Simulation summary

| Formula | Symmetry | Case | Theory | Remark | Result | expt. |
|---|---|---|---|---|---|---|
| CoHfMnTi | P4mm | - | PET-OMat-S (machine-learned potential) | - | formation energy -0.35 eV/atom | - |
| Ga7P4Sb3 | R3m | - | PET-OMAD-S (machine-learned potential) | - | minimum optical phonon frequency ω_min at the Γ point (imaginary modes negative) 29.31 1/cm | - |
| TaV2 | P-3m1 | - | PET-MAD-S 1.6 (machine-learned potential) | - | average volume per atom 15.2 Å3/atom | TaV2 (Fd-3m): volume = 15.29 Å³/atom (diffraction) |
| Ta3V2 | I4/mmm | - | HSE06 | - | average volume per atom 16.2 Å3/atom | - |
| GeHInSr | P3m1 | - | SevenNet-0 (machine-learned potential) | - | G_Hill 12.66 GPa; E_VRH 32.96 GPa; C11 54.16 GPa; C12 23.92 GPa; C13 18.28 GPa; C33 31.75 GPa | - |
| Sc2Y | R-3m | - | optB86b-vdW | - | formation energy 0.04 eV/atom | - |
| CoLaO6Po | P312 | +3% biaxial strain in the (0001) plane | PBEsol | - | ΔE vs. the undeformed cell 17.62 meV/atom; mean in-plane stress σ∥ (positive = tensile) 6.867 GPa | - |
| PbTi2 | Cmcm | - | PET-MAD-S 1.6 (machine-learned potential) | doubtful: it relaxed to a cell whose proportions differ from the given one's by over 8% | G_Hill 42.48 GPa; E_VRH 110.6 GPa; νH 0.302; longitudinal sound velocity vl (polycrystalline) 4.135 km/s; aggregate shear-wave velocity VS 2.204 km/s; elastic Debye temperature θD 273.9 K | - |